formula  space group  case  method  remark  result  lab value
PbZnS2  P3m1  -  LDA  -  enthalpy of formation -0.58 eV per atom  -
Sr2TiSnO6  P4/mmm  -  PBE  -  cell volume per atom 13.1 Å3/atom  -
PbCl2  P4_2/mnm  -  GW (G0W0 from LDA)  -  computed bandgap 4.65 eV  PbCl2 (orthorhombic, Pnma): band gap = 4.86 eV (5 K, from n=1 and n=2 excitons, assumed hydrogenic, exciton series)
LaB12Si  P4/mmm  -  SevenNet-l3i5 (machine-learned potential)  -  cell volume per atom 10.3 Å3/atom  -
Cu5Pb2O6  P-31m  -  SevenNet-0 (machine-learned potential)  without LO-TO splitting  top zone-centre optical mode 513 cm^-1  -
ordered Ta0.25Nb0.75P  R-3m  -  MACE-MPA-0 (machine-learned potential)  -  Voigt–Reuss–Hill shear modulus 81.44 GPa; Young's modulus (Voigt–Reuss–Hill average) 207.9 GPa; elastic modulus C11 252.9 GPa; elastic modulus C12 75.87 GPa; elastic modulus C13 128.1 GPa; elastic modulus C33 227.6 GPa  -
RuAg  Cmmm  -  PBE  doubtful: it includes the strain energy of another functional's geometry  enthalpy of formation 0.66 eV per atom  -
wurtzite SiGe  P63mc  +1.5% biaxial strain in the (0001) plane  Tersoff (force field)  -  energy difference ΔE with respect to the unstrained lattice 5.853 meV atom⁻¹; mean biaxial stress (tension positive) 2.873 GPa  -
Pb2HfNbO6  P4/mmm  ε = -3% along [100], all other strain components zero  SevenNet-0 (machine-learned potential)  -  energy difference ΔE with respect to the unstrained lattice 12.83 meV atom⁻¹; uniaxial stress σ (positive in tension) -10.20 GPa  -
MnFe2Co2Ni7  Pmmm  -1% isotropic strain within the (001) plane  PBE  -  cell length a 3.495 Å; b-axis lattice constant 3.555 Å; length of lattice vector c 10.71 Å; ρ 8.674 g/cm³; ⟨d_NN⟩ 2.476 Å; minimum first-shell coordination distance d_min of Fe 2.450 Å  -
InS  I4/mcm  -  WC  -  cell volume per atom 24.2 Å3/atom  InS (Pnnm): volume = 23.29 Å³/atom (diffraction)
Na3AgO  Pm-3m  -  MACE-MPA-0 (machine-learned potential)  -  softest optical mode frequency at q = 0 (negative if unstable) 80.36 cm^-1  -
ordered Sc0.5In0.5N  R-3m  -  PET-OMAD-S (machine-learned potential)  -  elastic modulus C44 82.30 GPa  -
WMoS4  P-6m2  +3% biaxial strain in the (0001) plane  PET-OMat-S+D3(BJ) (machine-learned potential)  -  energy difference ΔE with respect to the unstrained lattice 25.41 meV atom⁻¹; mean biaxial stress (tension positive) 7.472 GPa  -
W5Co  Cmmm  at 7.5 GPa  PBEsol  -  longest center-to-vertex distance in the W coordination polyhedron 3.146 Å; relative change in volume ΔV/V_0 -2.356 %  -
Fe2NiSi  F-43m  at 15 GPa  PBE  -  electronic DOS in a window of about ±0.2 eV centered on the Fermi energy 0.965 states/eV per atom; average electron speed at the Fermi level 2.819 10⁵ m/s; spin polarization near the Fermi level -49.77 %; largest atomic spin magnetic moment 2.441 μB  -
chalcopyrite CuBS2  -  +1% isotropic strain within the (001) plane  PBEsol  -  cell volume per atom 13.8 Å3/atom  -
RbCa4AsO3  P-6m2  -  AM05  -  computed smallest direct gap 1.819 eV  -
GdMo2Os4Fe6  Immm  -  PBE+U  -  largest atomic spin magnetic moment 6.960 μB  -
ordered Si0.5Ge0.5C  P-6m2  -1.5% isotropic strain within the (10-10) plane  rev-vdW-DF2  -  energy difference ΔE with respect to the unstrained lattice 4.942 meV atom⁻¹; mean biaxial stress (tension positive) -3.507 GPa  -
TaRu2Ag  Fm-3m  -  PBE  -  bulk modulus B 232 GPa  -
ScBiAlInO6  R3  -  SevenNet-0 (machine-learned potential)  -  enthalpy of formation -2.22 eV per atom  -
V2N  R-3m  -  LAK  doubtful: it includes the strain energy of another functional's geometry  enthalpy of formation -0.88 eV per atom  V2N (P-31m): formation enthalpy = -264.5 kJ/mol (298 K)
tetragonal perovskite SrSnO3  -  at 7.5 gigapascals  rigid-ion Morse (force field)  -  cell volume per atom 12.8 Å3/atom  SrSnO3 (Pnma) at ambient pressure: volume = 13.13 Å³/atom (diffraction)
Mg6SnS4Te3  Immm  -0.5% isotropic strain within the (001) plane  PBEsol  -  energy difference ΔE with respect to the unstrained lattice 0.451 meV atom⁻¹; mean biaxial stress (tension positive) -0.632 GPa  -
Pb2AlNbO6  P4/mmm  -  PBEsol  -  computed bandgap 0.91 eV  -
Ag  C2/m  -  MS2  -  electronic DOS in a window of about ±0.2 eV centered on the Fermi energy 0.271 states/eV per atom; average electron speed at the Fermi level 13.98 10⁵ m/s  -
ordered Al0.75In0.25P  Amm2  +2.25% uniaxial strain parallel to [100]  GW (G0W0 from PBEsol)  -  computed smallest direct gap 2.155 eV  -
W2MoS9  Cmmm  -  PBEsol  -  electronic DOS in a window of about ±0.4 eV centered on the Fermi energy 0.593 states/eV per atom  -
Al2CTe  R3m  -  PBE  -  cell volume per atom 19.6 Å3/atom  -
ordered Cd0.5Zn0.5Se  R3m  under biaxial strain of +2% in the (0001) plane, other dimensions fixed  Stillinger-Weber (force field)  -  energy difference ΔE with respect to the unstrained lattice 9.480 meV atom⁻¹; mean biaxial stress (tension positive) 2.919 GPa  -
SiC  P3m1  -  rev-vdW-DF2  -  cell volume per atom 10.7 Å3/atom  SiC (R3m): volume = 10.33 Å³/atom (diffraction)